First-principles data

Compound & Symmetry & System & Method & Calculated smallest direct gap [eV] & experiment \\
\hline
Mo1 Se6 Te2 W3 & P3m1 & - & DFT (LDA) & 1.194 & - \\
Mo2SeTe3 & P3m1 & +1.5% uniaxial strain along [11-20] & PBE0 & 1.692 & - \\
CdZnSSe & P3m1 & - & DFT-HSE06 & 1.628 & Cd0.5Zn0.5S0.5Se0.5 (wurtzite, P63mc): band gap = 2.43 eV (film, 300 K, optical transmission) \\
Mg1 O2 Zn1 & Pmn2$_1$ & - & GW (G₀W₀@PBE) & 3.601 & Mg1 O2 Zn1 (alloy, P63mc): band gap = 4.5 eV (film) \\
dipotassium telluride & Fm$\bar{3}$m & +6.75% shear deformation between [001] and [110] & r2SCAN+D3(BJ) & 2.853 & - \\
Al2 Ca1 Hf1 O6 & P4/mmm & keeping the SrAl$_2$HfO$_6$ lattice & DFT-PBEsol & 2.763 & - \\
Mg1 N1 Sb1 Si1 & P3m1 & -1% strain applied along the [0001] axis & DFT-HSE06 & 0.912 & - \\
calcium hydride bromide & P6$_3$/mmc & keeping the CaHI lattice & GW (G₀W₀@PBE) & 5.981 & - \\
hafnium(IV) oxide & P4$_2$/nmc & - & DFT (LDA) & 4.515 & HfO2 (monoclinic, P21/c): smallest direct gap = 5.61 eV (powder, 300 K, diffuse reflectance) \\
Au1 H1 O2 & Pnma & 10 GPa & DFT-PBE & 1.647 & - \\
Ba3 O9 Ti1 Zr2 & P4/mmm & - & DFT-HSE06 & 3.456 & - \\
Sn2GeSi3N8 & Pm & - & DFT-PBE & 1.671 & - \\
Ge1 O4 Si1 & Cmmm & (001) plane strained biaxially by +2%, remaining dimensions unchanged & DFT-PBEsol & 2.608 & - \\
alpha-tellurium(IV) oxide & P4$_1$2$_1$2 & uniaxial [110] strain of -3.6%, laterally clamped & DFT-r2SCAN & 3.385 & unstrained TeO2 (alpha-TeO2 (paratellurite), P41212): smallest direct gap = 3.79 eV (powder, diffuse reflectance spectroscopy) \\
lithium bromide & P6$_3$mc & keeping the LiCl lattice & WC & 5.311 & unstrained LiBr (NaCl structure, Fm-3m): band gap = 7.6 eV \\
InGaAl2N4 & P-42m & +4.5% shear strain between [110] and [001] & HSE06@PBE & 3.055 & - \\
Ge1 Li2 Mo1 O6 & R$\bar{3}$ & 4 GPa & HSE06@PBE & 4.395 & - \\
O6 Pb1 Sr1 Zr2 & Pmm2 & keeping the CaPbZr$_2$O$_6$ lattice & DFT-PBE & 3.530 & - \\
hexagonal barium dihydride & - & - & DFT-PBEsol & 2.440 & - \\
Cu3In2AlO6 & C2/m & - & TPSS & 1.208 & - \\
Bi2InGaO6 & P-6m2 & - & rSCAN & 2.252 & - \\
Cd1 Mg2 O4 Zn1 & C2/m & (100) plane strained biaxially by +2%, remaining dimensions unchanged & HSE06+D3(BJ)-ATM & 2.825 & - \\
Cd1 Cl4 Mg1 & - & ultrathin sheet & DFT-r2SCAN & 4.988 & - \\
Bi4 Cl1 O4 P1 & C2/m & (001) plane strained biaxially by -3%, remaining dimensions unchanged & DFT-PBE & 0.331 & - \\